Calculated properties

crystal & symmetry & system & functional & remark & result & lab value \\
\hline
BiSb3Se6 & - & neutral V_{Se} (site 1 of 6) in a sheet, 20-atom supercell & PBEsol & - & ionization energy 4.96 eV & - \\
Al3AsSb2 & Imm2, No. 44 & (010) surface plane, 12.7 Å thin film & PBE+D3 & - & E_vac − E_CBM 4.11 eV & - \\
As2SeS2 & Cm & - & rev-vdW-DF2 & - & formation energy per atom -0.20 eV per atom & - \\
ordered Ge0.5Si0.5O2 & C222_1, No. 20 & (110) surface plane, 15.2 Å thin film & PBE0@PBE & - & ionization energy 10.04 eV & - \\
SnMoS2Se2 & Cm, No. 8 & - & PBE+D3(BJ) & - & length of lattice vector a 11.84 Å; unit cell dimension b 3.331 Å; c-axis lattice parameter 6.509 Å; density 5.768 g/cm³; nearest-neighbor distance averaged over all atoms 2.495 Å; β angle of the conventional unit cell 101.7 ° & - \\
ordered Mg0.5Zn0.5S0.5Se0.5 & P3m1, No. 156 & neutral Mg_{i}, 48-atom simulation cell, with respect to the elemental phases & MACE-MPA-0 (machine-learned potential) & - & formation enthalpy 0.53 eV & - \\
WMo & Cmmm & (100) surface, 7.8 Å film & PBE & - & electron work function 3.41 eV & - \\
CsCl-type MgRh & Pm-3m & (110) surface, 8.7 Å film & PBE & doubtful: it includes the strain energy of another functional's geometry & surface energy γ 1.47 J m⁻² & - \\
Hf2TaWC3 & R3m & Zr substituting for Ta, 1 in 4 & PET-OMat-S (machine-learned potential) & - & substitutional energy -0.23 eV & - \\
ordered SnSe0.5S1.5 & P-3m1, No. 164 & two-dimensional crystal, 1 layer thick & PBE+D3(BJ) & - & E_vac − E_CBM 5.23 eV & - \\
CoNi4Si10 & Immm & In substituting for Si (next to 2 Co, 2 Ni and 6 Si), 10% In & PBE & doubtful: the average over energy may be far from the value at the Fermi level itself, and can even change the other way & DOS within ~0.4 eV of E_F 0.256 states/eV per atom & - \\
chromium tribromide & - & two-dimensional crystal & PBEsol & - & formation energy per atom -0.94 eV per atom & - \\
Hf2TaC3 & I4/mmm, No. 139 & (001) surface plane, 20.4 Å thin film & SevenNet-0 (machine-learned potential) & - & surface energy γ 1.59 J m⁻² & - \\
ordered PtSe1.5Te0.5 & P3m1, No. 156 & - & PBE+D3(BJ) & - & length of lattice vector a 3.850 Å; c-axis lattice parameter 9.666 Å; density 10.10 g/cm³; nearest-neighbor distance averaged over all atoms 2.568 Å; mean spacing of neighbouring layers 9.666 Å & - \\
lithium tetraselenophosphate & I-42m, No. 121 & - & PBE+D4 & - & atomic volume 22.4 Å^3/atom & - \\
CuInSTe & R3m, No. 160 & (11-20) surface plane, 4.2 Å thin film & PET-OMAD-S (machine-learned potential) & - & surface energy γ 0.25 J m⁻² & - \\
Hf4WC5 & R-3m, No. 166 & Ti_{Hf} (site 1 of 2), 1-in-12 replacement & PBE & - & DOS within ~0.4 eV of E_F 0.193 states/eV per atom & - \\
rhombohedral indium oxide & - & (0001) surface plane, 12.1 Å thin film & PBEsol & - & calculated energy band gap 1.26 eV & bulk In2O3 (corundum type, R-3c): band gap = 3.0 eV (approximate) \\
ordered Sc0.5Al0.5N & R3m, No. 160 & neutral V_{Sc}, 28-atom simulation cell, with respect to the elemental phases & MACE-MPA-0 (machine-learned potential) & - & formation enthalpy 8.15 eV & - \\
CrCo3Si4 & R3, No. 146 & neutral V_{Si} (next to 6 Co, 1 Cr and 6 Si), 32-atom supercell & r2SCAN & - & DOS within ~0.4 eV of E_F 0.465 states/eV per atom; spin polarization near E_F -33.01 %; maximum site-projected spin moment 2.249 Bohr magnetons & - \\
Na8Tl2ClF7Br2 & Pm, No. 6 & - & PET-MAD-S 1.6 (machine-learned potential) & - & bulk modulus B_0 26 GPa & - \\
Ag2CuIn & P3m1, No. 156 & (11-20) surface plane, 7.4 Å thin film & PBEsol & doubtful & DOS within ~0.2 eV of E_F 0.363 states/eV per atom & - \\
TaNbW2S8 & P1 & - & PBE+D3(BJ) & - & length of lattice vector a 3.231 Å; unit cell dimension b 5.609 Å; c-axis lattice parameter 12.39 Å & - \\
hcp cadmium & - & (0001) surface plane, 10.6 Å thin film & PBE & doubtful: the k-mesh, or the interpolation on it, may be too coarse & electron work function 3.81 eV & Cd (A3, P63/mmc): work function = 4.1 eV \\
Y2AlGaO6 & R-3 & - & WC & doubtful: it includes the strain energy of another functional's geometry & ΔH_mix relative to YAlO3 (R-3c) and YGaO3 (R-3c) 4.642 meV per atom & - \\
calcium carbide & Cmcm, No. 63 & (001) surface plane, 4.8 Å thin film & LDA & - & electron work function 2.94 eV & - \\
WNbSe2Te2 & P3m1, No. 156 & Ta_{Nb}, 1-in-4 replacement & optB88-vdW & - & DOS within ~0.4 eV of E_F 0.436 states/eV per atom & - \\
AlN & Fm-3m & (001) surface, 4.0 Å film & PBE0@PBE & - & calculated energy band gap 4.82 eV & bulk AlN (P63mc): band gap = 6.3 eV (direct) \\
Bi2SSe2 & R-3m, No. 166 & two-dimensional crystal, 2 ML & HSE06@PBE & - & ionization energy 5.80 eV & - \\
Ga4Al3Zn & Cm, No. 8 & - & PBE & - & formation energy per atom 0.06 eV per atom & - \\
BiSbSe2Te & R3m, No. 160 & two-dimensional crystal, 3 ML & HSE06 & - & calculated energy band gap 0.83 eV & bulk BiSbSe2Te (tetradymite solid solution, R-3m): band gap = 0.3 eV (77 K, scanning tunneling spectroscopy) \\
MgSn3O4 & I4mm, No. 107 & - & PBE+D3(BJ) & - & atomic volume 16.9 Å^3/atom & - \\